## LuMg2TaO6 (space group R3, #146)
HSE06 hybrid DFT results
calculated minimum direct band gap: 6.29 eV
D_calc: 7.26 g/cm3
energy relative to competing phases: 53 meV per atom

## BaTa2O3(AsO4)2 (space group R-3m, #166)
HSE06 hybrid DFT results
calculated minimum direct band gap: 4.42 eV

## 2H-WSe2 (space group P63/mmc, #194)
HSE06 hybrid DFT results
calculated minimum direct band gap: 1.93 eV
experiment: smallest direct gap = 1.62 eV (spectroscopic ellipsometry)

## As2O3 (space group Pna21, #33)
r2SCAN+D4 results
calculated minimum direct band gap: 4.39 eV
experiment: As2O3 (monoclinic, P21/c): band gap = 4.0 eV

## RbCdSb (space group P63/mmc, #194)
HSEsol results
calculated minimum direct band gap: 0.66 eV
D_calc: 4.86 g/cm3
energy relative to competing phases: 20 meV per atom

## NiMnSb2O8 (space group Imm2)
r2SCAN+U results
calculated minimum direct band gap: 0.72 eV

## LiRuIF5 (space group P-1, #2)
r2SCAN+rVV10 results
calculated minimum direct band gap: 0.80 eV

## CsPd2AuSe4 (space group Cmmm)
HSEsol results
calculated minimum direct band gap: 1.50 eV
D_calc: 5.83 g/cm3
energy relative to competing phases: 27 meV per atom

## Fe3Al2Si3 (space group P-1)
HSE06 hybrid DFT results
calculated minimum direct band gap: 1.16 eV
experiment: band gap = 0.18 eV (polycrystal, Arrhenius plot of resistivity)

## MgZrSe2 (space group P63/mmc)
HSE06 hybrid DFT results
calculated minimum direct band gap: 1.28 eV

## CsAgCl2 (space group Cccm, #66)
r2SCAN meta-GGA results
calculated minimum direct band gap: 3.31 eV

## Tl3InS4 (space group P-3m1, #164)
HSE06 hybrid DFT results
calculated minimum direct band gap: 1.39 eV

## CaCu3O4 (space group Cmmm, #65)
HSE06 hybrid DFT results
calculated minimum direct band gap: 3.37 eV

## CaFeF6 (space group P21, #4)
r2SCAN+U results
calculated minimum direct band gap: 1.01 eV

## KIO4 (space group I41/a)
HSE06 hybrid DFT results
calculated minimum direct band gap: 4.45 eV

## RbLiBe2H6 (space group C2, #5)
r2SCAN meta-GGA results
calculated minimum direct band gap: 5.56 eV